Calculated properties

We ran r2SCAN meta-GGA on cubic potassium tantalate (-2% biaxial strain parallel to (001)) and found that its strain energy is 18.17 meV atom⁻¹ and its mean in-plane stress σ∥ (positive = tensile) is -11.60 GPa.
When CdCl2-type cadmium bromide (uniaxial ε_[11-20] = +4.5%, ε⊥ = 0) is calculated with PBE+D3(BJ), the average nearest-neighbor distance ⟨dNN⟩ is 2.781 Å, the d_min(Br–first shell) is 2.781 Å and the longest center-to-vertex distance in the Br coordination polyhedron is 2.841 Å.
We ran DFT (PBEsol) on rocksalt sodium iodide and found that its hole effective mass mh* harmonically averaged over directions is 0.730 mₑ, its G_VRH is 9.37 GPa, its Hill-averaged Young's modulus is 23.87 GPa, its elastic stiffness coefficient c11 is 37.30 GPa and its elastic stiffness coefficient c12 is 7.69 GPa. Experiment gives it a shear modulus of 8.59 GPa (NaCl structure, polycrystal, 298 K, Voigt-Reuss-Hill average of single-crystal constants, from single-crystal elastic constants), a Young's modulus of 22 GPa, a C11 of 30.25 GPa and a C12 of 9.12 GPa (300 K).
When B1 barium sulfide is calculated with DFT (PBEsol), the compression modulus is 46 GPa. Measurements on BaS (Fm-3m) find a bulk modulus of 55.1 GPa (high-pressure X-ray diffraction).
We ran PBE+D3(BJ) on Ga3N2P [Imm2] (remark: doubtful: it includes the strain energy of another functional's geometry) and found that its formation energy per atom is -0.4 eV per atom.
When gamma-titanium aluminide [#123] (-1.5% biaxial strain parallel to (001)) is calculated with DFT (PBEsol), the density of states within about 0.2 eV of the Fermi energy is 0.924 states/eV per atom, the mean Fermi speed is 3.693 10⁵ m/s, the direction-averaged Drude plasma frequency is 5.073 eV, the free-carrier plasma energy in the ab plane is 5.248 eV, the free-carrier plasma energy in the c direction is 4.703 eV and the ρ × λ (directional average) is 8.280 10⁻¹⁶ Ω m².
We ran DFT (PBEsol) on trigonal AuAg2Cd [#164] (same cell size and shape as AuAg2In) and found that its ρ0λ within the basal plane is 10.69 10⁻¹⁶ Ω m² and its out-of-plane (c-axis) ρλ product is 10.64 10⁻¹⁶ Ω m².
When hexagonal lutetium [#194] is calculated with r2SCAN meta-GGA, the phonon-limited in-plane resistivity ρab at 300 K is 73.20 μΩ·cm, the c-axis electron-phonon resistivity at 300 K is 31.89 μΩ·cm, the electron-phonon coupling constant λ is 0.656 and the 300 K electron mean free path is 2.293 nm. In the lab, it shows a resistivity of 76.6 μΩ cm (in the basal plane, 295 K, handbook value), a resistivity of 34.7 μΩ cm (single crystal, along c, 298 K) and an electron–phonon coupling constant of 0.31.
When c-boron phosphide (applied [110]–[001] shear of +3.38%) is calculated with DFT (PBEsol), the compression modulus is 169 GPa. Experimentally, unstrained BP (diamond-like, F-43m) has a bulk modulus of 174 GPa.
We ran DFT (PBE) on B3 aluminum phosphide and found that its volume is 21 A^3/atom.
We ran DFT (PBEsol) on tetragonal TiMoN [#109] and found that its volume is 12 A^3/atom.
When WC-type zirconium monotelluride is calculated with PBE+SOC (remark: doubtful), the density of states within about 0.2 eV of the Fermi energy is 0.138 states/eV per atom.
When trigonal InGaN2 [#156] (-3% biaxial strain parallel to (0001)) is calculated with DFT (PBE), the volume is 13 A^3/atom.
We ran revPBE on cubic AgCuAl [#216] (remark: without LO-TO splitting) and found that its maximum zone-center phonon frequency (no LO-TO splitting) is 228 1/cm.
When tetragonal TiMo2 [#139] is calculated with PET-OMAD-S (machine-learned potential), the volume is 15 A^3/atom.
When cubic WRe [#221] is calculated with optB88-vdW (remark: doubtful), the mean Fermi speed is 5.973 10⁵ m/s.
We ran DFT (PBEsol) on cubic Sc3PbS4 [#221] and found that its calculated energy gap is 0.0 eV.
When VWCP [R3m] is calculated with r2SCAN meta-GGA, the density of states within about 0.2 eV of the Fermi energy is 0.486 states/eV per atom, the mean Fermi speed is 3.664 10⁵ m/s, the direction-averaged Drude plasma frequency is 4.051 eV, the free-carrier plasma energy in the ab plane is 4.454 eV, the free-carrier plasma energy in the c direction is 3.092 eV and the ρ × λ (directional average) is 12.73 10⁻¹⁶ Ω m².
We ran PET-OMAD-S (machine-learned potential) on tetragonal CaRu2P2 [#139] and found that its volume is 16 A^3/atom.
We ran RPBE on Mg2Si [Fm-3m] (+1% uniaxial strain along [111]) and found that its strain energy is 0.684 meV atom⁻¹ and its tension-positive uniaxial stress is 0.993 GPa.
We ran DFT-LDA on tetragonal ScInN2 [#115] (+1% biaxial strain parallel to (001)) and found that its strain energy is 1.175 meV atom⁻¹ and its mean in-plane stress σ∥ (positive = tensile) is 1.281 GPa.
When tetragonal NaAlSi [#129] is calculated with r2SCAN meta-GGA, the density of states within about 0.2 eV of the Fermi energy is 0.095 states/eV per atom, the direction-averaged Drude plasma frequency is 1.609 eV, the free-carrier plasma energy in the ab plane is 1.956 eV, the ρ × λ (directional average) is 82.48 10⁻¹⁶ Ω m², the ρ0λ within the basal plane is 57.17 10⁻¹⁶ Ω m² and the out-of-plane (c-axis) ρλ product is 720.9 10⁻¹⁶ Ω m².
We ran PET-OMAD-S (machine-learned potential) on monoclinic niobium diarsenide [#12] and found that its compression modulus is 123 GPa.
When zincblende beryllium selenide (P = 5 GPa) is calculated with DFT-LDA (remark: without LO-TO splitting), the maximum zone-center phonon frequency (no LO-TO splitting) is 560 1/cm. In experiments on BeSe (F-43m), the highest zone-centre phonon is 501 cm⁻¹ (film, Raman scattering).
We ran DFT (PBEsol) on CsCaH3 [Pm-3m] (remark: doubtful) and found that its hole effective mass mh* harmonically averaged over directions is 0.784 mₑ.
We ran DFT (PBE) on rutile GeO2 [P42/mnm] (remark: without LO-TO splitting) and found that its maximum zone-center phonon frequency (no LO-TO splitting) is 803 1/cm. In experiments on it, the highest zone-centre phonon is 873 cm⁻¹ (rutile-type, 300 K, micro-Raman spectroscopy).
When perovskite potassium zinc fluoride is calculated with DFT (PBEsol), the ν_VRH is 0.303, the speed of sound (longitudinal, polycrystalline) is 5.683 km/s, the S-wave velocity of the polycrystalline material is 3.022 km/s and the Debye temperature from elastic constants is 423.6 K. Measurements on it find a Poisson's ratio of 0.289 (cubic perovskite, 295 K, Hill average of measured single-crystal elastic constants, ultrasonic pulse), a longitudinal speed of sound of 5.733 km/s (perovskite, 295 K, Hill average of measured single-crystal constants, ultrasonic pulse), a transverse speed of sound of 3.121 km/s (cubic perovskite, 295 K, isotropic Hill average of measured single-crystal elastic constants, ultrasonic pulse) and a Debye temperature of 437.3 K (cubic perovskite, 295 K, from elastic constants, from Hill-average sound velocities, ultrasonic pulse).
When tetragonal Sr2ZnP2 [#139] is calculated with mBJ, the average electron effective mass is 0.53 mₑ.
We ran SCAN on half-Heusler TiNiGe and found that its calculated smallest valence-to-conduction band gap at the same k-point is 1.628 eV.
We ran r2SCAN meta-GGA on cubic sodium [#229] and found that its electron-phonon coupling constant λ is 0.163 and its 300 K electron mean free path is 47.55 nm. In experiments on it, the electron–phonon coupling constant is 0.16 (empirical, from tunnelling, Tc and specific heat).
When trigonal WMoC [#156] is calculated with r2SCAN meta-GGA, the calculated energy gap is 0.0 eV.
We ran DFT (PBEsol) on tetragonal MoRuN [#129] and found that its out-of-plane (c-axis) ρλ product is 13.20 10⁻¹⁶ Ω m².